GaMnMg2LaP4 (space group P2_1/c) by r2SCAN+rVV10 -> largest atomic moment 4.09 μB, magnetisation 0.00 T, lead of parallel spins over the best other order -20.4 meV per magnetic atom
Fe2Ti5C5Sb (space group P4/mmm) by PBEsol -> largest atomic moment 1.02 μB, magnetisation 0.00 T, size of the spin polarisation at Fermi level 0.00 %, lead of parallel spins over the best other order -34 meV per magnetic atom
PdMnSi (space group Pnma) by r²SCAN -> largest atomic moment 3.54 μB, magnetisation 0.90 T, size of the spin polarisation at Fermi level 14 %, lead of parallel spins over the best other order 30 meV per magnetic atom
Sc2CuO4 (space group P2_12_12_1) by r²SCAN -> largest atomic moment 0.63 μB, magnetisation 0.00 T, lead of parallel spins over the best other order -2 meV per magnetic atom
CsBeVS3 (space group Cmcm) by r²SCAN -> largest atomic moment 1.74 μB, magnetisation 0.00 T, lead of parallel spins over the best other order -5 meV per magnetic atom
Mn3Zr2Si (space group P6_3/mmc) by r²SCAN (remark: the magnetic order is undecided) -> largest atomic moment 3.25 μB, magnetisation 0.00 T, size of the spin polarisation at Fermi level 0.00 %, lead of parallel spins over the best other order -46.2 meV per magnetic atom
CoAu2Mo2Te5 (space group R-3m) by r2SCAN+rVV10 (remark: the magnetic order is undecided) -> largest atomic moment 1.05 μB, magnetisation 0.14 T, size of the spin polarisation at Fermi level 60 %, lead of parallel spins over the best other order 0.0 meV per magnetic atom
MoIn2O5 (space group C2/c) by r2SCAN+U (remark: the magnetic order is undecided) -> largest atomic moment 1.17 μB, magnetisation 0.24 T, lead of parallel spins over the best other order 0.0 meV per magnetic atom
Ni8Mn7TaAs8 (space group Pm) by r²SCAN (remark: the magnetic order is undecided) -> largest atomic moment 3.87 μB, magnetisation 0.40 T, size of the spin polarisation at Fermi level 21 %, lead of parallel spins over the best other order -21 meV per magnetic atom
Ga3Mn4Ge (space group R3) by r²SCAN -> largest atomic moment 3.44 μB, magnetisation 0.00 T, size of the spin polarisation at Fermi level 0.00 %, lead of parallel spins over the best other order -32 meV per magnetic atom
VO (space group Pm-3m) by r²SCAN -> largest atomic moment 0.63 μB, magnetisation 0.05 T, size of the spin polarisation at Fermi level 15 %, lead of parallel spins over the best other order -8 meV per magnetic atom
GaFeMnV (space group F-43m) by r²SCAN -> largest atomic moment 3.43 μB, magnetisation 0.96 T, size of the spin polarisation at Fermi level 26 % [lab value: GaFeMnV (alloy, disordered L2_1-type Heusler, Fe/Mn mixed 50:50, Fm-3m): saturation moment per atom 0.23 μB (5 K, isothermal magnetization)]
TiNi2BaO6 (space group Ama2) by r2SCAN+U -> largest atomic moment 1.66 μB, magnetisation 0.00 T, lead of parallel spins over the best other order -1 meV per magnetic atom
Fe2BaS4 (space group Cccm) by r²SCAN -> largest atomic moment 3.31 μB, magnetisation 0.00 T, lead of parallel spins over the best other order -596 meV per magnetic atom
CoRuBO5 (space group C2/c) by r2SCAN+U -> largest atomic moment 2.55 μB, magnetisation 0.00 T, lead of parallel spins over the best other order -102 meV per magnetic atom
CoCuSe2 (space group Cm) by r²SCAN -> largest atomic moment 2.15 μB, magnetisation 0.00 T, size of the spin polarisation at Fermi level 0.00 %
Mn6Nb6Ge3SiBAs (space group P3) by r²SCAN -> largest atomic moment 3.07 μB, magnetisation 0.00 T, size of the spin polarisation at Fermi level 0.00 %, lead of parallel spins over the best other order -57 meV per magnetic atom
In3Ti4B2 (space group P4/mmm) by r²SCAN (remark: the magnetic order is undecided) -> largest atomic moment 0.33 μB, magnetisation 0.14 T, size of the spin polarisation at Fermi level 18 %, lead of parallel spins over the best other order 0.0 meV per magnetic atom
NbCu2O4F (space group C2) by r²SCAN -> largest atomic moment 0.62 μB, lead of parallel spins over the best other order -46 meV per magnetic atom
Ti3O5 (space group Cmc2_1) by r2SCAN+U -> largest atomic moment 0.66 μB, magnetisation 0.00 T, lead of parallel spins over the best other order -6 meV per magnetic atom
MoCrSc2N5 (space group P3m1) by r²SCAN -> largest atomic moment 2.31 μB, magnetisation 0.00 T, size of the spin polarisation at Fermi level 0.00 %, lead of parallel spins over the best other order -118 meV per magnetic atom
GaCr2N (space group P6_3/mmc) by r²SCAN -> largest atomic moment 2.20 μB, magnetisation 0.00 T, size of the spin polarisation at Fermi level 0.00 %, lead of parallel spins over the best other order -158 meV per magnetic atom [lab value: ordered moment 1.56 μB (for Cr, 6 K, neutron powder diffraction)]
IrMg3O6 (space group P2_1/c) by r²SCAN -> largest atomic moment 1.10 μB, magnetisation 0.00 T, lead of parallel spins over the best other order -73.7 meV per magnetic atom
VMnZn3N4 (space group Pmn2_1) by r²SCAN -> largest atomic moment 3.20 μB, magnetisation 0.06 T, size of the spin polarisation at Fermi level 32 %, lead of parallel spins over the best other order -141 meV per magnetic atom